Calculated properties

At the optB86b-vdW level, SrZrNi4P4 in No. 12 ((100)-plane biaxial strain: -1%) shows a calculated E_gap of 0.0 eV.
According to DFT-PBEsol, MgPt2 in Fd-3m (on the lattice of NaPt2) (remark: doubtful) has a DOS near E_F (about ±0.2 eV) of 0.714 states/eV per atom.
According to PBE+D3(BJ), MoSbBr in No. 187 has a heat of formation of 0.0 eV/atom.
According to PET-OMat-S (machine-learned potential), Au5CuSn2 in No. 25 (remark: doubtful: it relaxed to a cell whose proportions differ from the given one's by over 8%) has a cell volume per atom of 20 Å3/atom.
According to DFT-PBEsol, CsLiO in No. 63 has a K_0 of 22 GPa.
At the DFT-r2SCAN level, ReCrO4 in No. 12 shows a maximum atom-resolved spin moment of 2.780 Bohr magnetons. When ReCrO4 (C2/m) is measured, the ordered moment is 1.91 μB (for Cr, 2 K, neutron powder diffraction).
At the DFT-PBEsol level, HfTiSi2 in No. 11 ((100)-plane biaxial strain: +1%) shows a DOS near E_F (about ±0.2 eV) of 0.286 states/eV per atom, a strain-induced change in total energy of 3.206 meV per atom and an average in-plane stress (tensile positive) of 3.117 GPa.
According to r²SCAN+D3(BJ), W2TiMoSe8 in No. 25 has a first-shell W bond distance (max.) of 2.535 Å.
According to DFT-r2SCAN, Fe2ZrWO8 in No. 38 (remark: not the ground state) has a net magnetic moment μ of 0.8 Bohr magnetons per atom.
At the DFT-r2SCAN level, GaVS4 in No. 65 (remark: doubtful) shows a DOS near E_F (about ±0.2 eV) of 0.329 states/eV per atom.
At the PET-MAD-S 1.6 (machine-learned potential) level, Ga3NPAs in No. 156 shows an elastic modulus C44 of 46.48 GPa, a Voigt-Reuss-Hill Poisson ratio ν_VRH of 0.274, an empirical Vickers hardness estimate of 7.442 GPa, a polycrystalline longitudinal sound velocity of 5.584 km s⁻¹, a polycrystalline transverse sound velocity of 3.117 km s⁻¹ and a Θ_D (elastic) of 394.6 K.
According to DFT-PBE, τ-boride Zr2Ni21B6 has a cell length a of 10.58 Å. Experimentally, it has a = 10.628 Å (diffraction).